DFT results

crystal & space group & system & experiment & theory & theoretical electronic band gap [eV] \\
\hline
Ga2AlAs3 & C2 & (100) surface, 12.0 Å film & - & HSE06 & 1.59 \\
monoclinic ordered Cd$_{0.25}$Zn$_{0.75}$S$_{0.5}$Se$_{0.5}$(010) surface & Cm, no. 8 & 9.9 Å thick & - & r2SCAN & 2.33 \\
monoclinic ordered CrGaSe$_{0.5}$S$_{2.5}$ & Cm, no. 8 & - & - & HSE06 & 1.81 \\
tetragonal AuV$_8$ & I4/mmm, no. 139 & - & - & HISS & 0.00 \\
GdPdAl & - & (10-10) film, about 12 Å thick & - & HSE06 & 0.00 \\
orthorhombic Al$_3$PtRhRu & Amm2, no. 38 & - & - & HSEsol & 0.00 \\
trigonal Al$_4$YMg(10-10) surface & P-3m1, no. 164 & 4.8 Å thick & - & GAM & 0.00 \\
orthorhombic AlFe$_6$Si$_5$(001) surface & Immm, no. 71 & 17.5 Å thick & - & r2SCAN & 0.00 \\
AlZnCuPd & - & thin film exposing the (110) face, approximately 11 Å thick, with In on the outermost Al sites & - & BEEF-vdW & 0.00 \\
monoclinic Cr$_2$FeS$_4$ & C2/m, no. 12 & - & - & PBEsol+DMFT & 0.00 \\
HfZrCu6 & R-3 & (11-20) surface, 11.1 Å film & - & HSE06 & 0.00 \\
Zn$_2$SiO$_4$ phase II & - & - & Zn2SiO4 (willemite, R-3): band gap 5.4 eV & HSE06 & 4.69 \\
orthorhombic LaSO & Cmce, no. 64 & - & band gap 2.56 eV (powder, diffuse reflectance) & HSE06@PBE & 2.47 \\
orthorhombic NiNbB$_2$(001) surface & Pnma, no. 62 & 12.2 Å thick & - & HSE06 & 0.00 \\
Ag2InSe2S & Cc & (010) surface, 6.2 Å film & - & PBEsol & 0.00 \\
orthorhombic BiPbO$_2$Cl(110) surface & Cmcm, no. 63 & 15.3 Å thick & BiPbO2Cl (Cmcm): optical gap 2.45 eV (at an unstated temperature, by diffuse reflectance, on a powder) & HSE06 & 3.29 \\
monoclinic ordered CsPbI$_{2.25}$Br$_{0.75}$ & Pm, no. 6 & - & - & PBEsol & 2.33 \\
rhombohedral Zn$_3$Ni$_2$Ti$_2$(0001) surface & R-3m, no. 166 & 12.4 Å thick & - & HSE06 & 0.00 \\
orthorhombic Rh$_5$W(010) surface & Amm2, no. 38 & 8.2 Å thick & - & r2SCAN & 0.00 \\
4H(a)-TaSe$_2$ & - & 2D sheet, 3 ML & bulk TaSe2 (P63/mmc): band gap 0 eV (a metal, no gap) & rVV10 & 0.00 \\
SrN6 & Fddd & (010) surface, 11.5 Å film & - & PBEsol & 3.41 \\
monoclinic W$_4$Nb(110) surface & C2/m, no. 12 & 4.2 Å thick & - & HSE06 & 0.00 \\
Pd$_7$ScGe$_2$ & - & thin film exposing the (100) face, thickness: approx. 8 Å, indexing: ordered cell, substitution: Pt for outermost Pd & - & HSE06 & 0.00 \\
monoclinic Al$_2$Cu$_4$Sr$_3$ & C2/m, no. 12 & - & - & SG4 & 0.00 \\
orthorhombic Ba$_4$P$_2$O(110) surface & Cmce, no. 64 & 9.7 Å thick & - & PBEsol & 1.01 \\
orthorhombic BiGaMg$_2$N$_4$ & Pmc2$_1$, no. 26 & - & - & optB88-vdW & 0.17 \\
hexagonal ordered SrAuP$_{0.5}$As$_{0.5}$(11-20) surface & P-6m2, no. 187 & 6.6 Å thick & - & optB88-vdW & 0.00 \\
monoclinic Sn$_4$Au$_2$Ni & C2/m, no. 12 & - & - & LDA & 0.00 \\
tetragonal HfY$_2$N$_3$ & I4/mmm, no. 139 & - & - & HSE06 & 0.00 \\
orthorhombic ordered W$_{0.2}$Mo$_{0.8}$Ge$_2$(001) surface & Fmmm, no. 69 & 11.7 Å thick & - & HSEsol & 0.00 \\
orthorhombic Nb$_2$Ta(010) surface & Cmmm, no. 65 & 6.9 Å thick & - & SCAN+rVV10 & 0.00 \\
orthorhombic AgRhCaSrN & Pmmm, no. 47 & - & - & r2SCAN+SOC & 0.00 \\